| Compound | Space group | System | Functional | Remark | Result | experiment |
|---|---|---|---|---|---|---|
| S4Se2Sn2Zr | P3m1 | +3% uniaxial strain along [11-20] | HSE06+D3(BJ) | - | computed direct band gap 1.835 eV; E_strain 7.376 meV per atom; σ (uniaxial, tension positive) 3.409 GPa | - |
| Mg2O3Zn | P-3m1 | - | optB88-vdW | - | computed direct band gap 3.138 eV | - |
| zinc diphosphide | I4122 | on the lattice of CdP2 | evGW0@r2SCAN | - | computed direct band gap 1.987 eV | unstrained ZnP2 (P43212): smallest direct gap = 2.46 eV (at an unstated temperature) |
| C6HfSi5 | R3 | +3% biaxial strain in the (0001) plane | GW (G₀W₀@PBE) | - | computed direct band gap 2.907 eV | - |
| Bi3Br4S4Sb | P1 | +2.4% biaxial strain in the (100) plane, other dimensions held | HSE06+D3(BJ) | - | computed direct band gap 2.433 eV; E_strain 6.653 meV per atom; average in-plane stress (tensile positive) 1.547 GPa | - |
| ORb6Te2 | P-3m1 | on the lattice of Cs6OTe2 | DFT-r2SCAN | - | computed direct band gap 1.595 eV | - |
| barium peroxide | Immm | - | DFT-HSE06 | - | computed direct band gap 4.010 eV | - |
| Cu2HgBrCl2I | P1 | - | DD-RSH-CAM | - | computed direct band gap 2.860 eV | - |
| Lu4S4SeTe | C2/m | - | MGGAC | - | computed direct band gap 2.774 eV | - |
| ScGe2GaSeS4 | Cm | on the lattice of ScGe2SbSeS4 | DFT-r2SCAN | doubtful: this method may have relaxed the cell to another structure than the given one | computed direct band gap 1.033 eV | - |
| Cs2OSb2Te3 | P1 | - | DFT-HSE06 | - | computed direct band gap 2.014 eV | - |
| In2S3Sb2Se3 | R3m | +1% biaxial strain in the (0001) plane | optB88-vdW | - | computed direct band gap 1.068 eV | - |